First-principles data

| Crystal | Symmetry | System | expt. | Theory | Remark | ΔHf [eV per atom] |
|---|---|---|---|---|---|---|
| RuPtNiAl3 | P4mm | - | - | DFT-PBE | - | -0.79 |
| Hf2SnSiO8 | I-4m2 | - | - | MACE-MPA-0 (machine-learned potential) | - | -2.91 |
| monoclinic InCu7O4 | P2/m | - | - | DFT-PBEsol | doubtful | -0.42 |
| tetragonal Ba3Ca3GaBiO2 | P-4m2 | - | - | DFT (LDA) | - | -1.60 |
| hexagonal K6ZnS4 | P6_3mc | - | - | DFT-PBE | - | -1.07 |
| tetragonal LiCu4PSb2 | P4/mmm | - | - | DFT-PBEsol | - | -0.01 |
| triclinic La3Y3TaNbS14 | P1 | - | - | DFT-PBEsol | - | -1.74 |
| tetragonal Ca3MnReSe7 | I4mm | - | - | DFT-PBE | doubtful: it includes the strain energy of another functional's geometry | -0.83 |
| monoclinic PdPtNi2Si4 | Pm | - | - | DFT-PBEsol | - | -0.61 |
| tetragonal ordered HgS0.8Se0.2 | I-4m2 | - | - | PBEsol+D3(BJ) | - | -0.28 |
| orthorhombic IrAuAg2 | Pmm2 | - | - | DFT-PBEsol | - | 0.29 |
| trigonal TaMoSe3Te | P3m1 | - | - | rev-vdW-DF2 | - | -0.58 |
| orthorhombic ordered Sn0.5Si0.5O2 | Cmmm | - | - | WC | doubtful: it includes the strain energy of another functional's geometry | -2.09 |
| orthorhombic SrHfO3 | Cmcm | - | SrHfO3 (Pnma): formation enthalpy -426.26 kcal/mol, or -3.6969 eV/atom (298 K) | DFT-PBE | doubtful: it includes the strain energy of another functional's geometry | -3.40 |
| monoclinic TiSiO4 | C2 | - | - | DFT (r2SCAN) | - | -3.08 |
| hexagonal CrSb | P6_3/mmc | initial structure: wurtzite | - | DFT (r2SCAN) | doubtful: it includes the strain energy of another functional's geometry | 0.17 |
| orthorhombic W2MoReS8 | Imm2 | - | - | PBE+D3(BJ) | - | -0.82 |
| monoclinic La3LuO6 | Pm | - | - | DFT (r2SCAN) | - | -3.75 |
| monoclinic Ga2O3 | - | - | formation enthalpy -1089 kJ/mol, or -2.258 eV/atom (298 K, Kubaschewski thermochemical tables) | BLYP | doubtful: it includes the strain energy of another functional's geometry | -1.90 |
| tetragonal ordered Hf0.5Zr0.5C | P4/mmm | - | - | DFT (r2SCAN) | - | -1.12 |
| trigonal GeBi2Sb2S7 | P3m1 | - | - | rVV10 | - | -0.42 |
| monoclinic Mg2SnGeO4 | Cm | - | - | rev-vdW-DF2 | - | -1.99 |
| PbSiSb2 | P3m1 | - | - | DFT-PBEsol | - | 0.32 |
| cubic FePt | Pm-3m | - | FePt (P4/mmm): formation enthalpy -45.9 kJ/mol, or -0.238 eV per atom (give or take 0.02) | vdW-DF-cx | not the ground state; doubtful: it includes the strain energy of another functional's geometry | -0.03 |
| trigonal ZrW2MoN4 | P3m1 | - | - | DFT-PBEsol | - | -0.73 |
| monoclinic ZrTi5C2N2 | C2 | - | - | MACE-MPA-0 (machine-learned potential) | - | -1.10 |
| Ag6Al5InO12 | P-31m | - | - | DFT (r2SCAN) | doubtful: it includes the strain energy of another functional's geometry | -2.04 |
| orthorhombic HfWSn2O8 | Pmmm | - | - | DFT-PBE | - | -2.11 |
| GeSi3O8 | R3m | - | - | DFT-PBE | doubtful: it includes the strain energy of another functional's geometry | -2.34 |
| trigonal TiWC | P3m1 | - | - | DFT (r2SCAN) | doubtful: it includes the strain energy of another functional's geometry | -0.53 |
| In3AlGaN5 | Cm | - | - | DFT-PBEsol | - | -0.36 |
| cubic LiAg7 | Fm-3m | - | - | DFT (LDA) | - | -0.08 |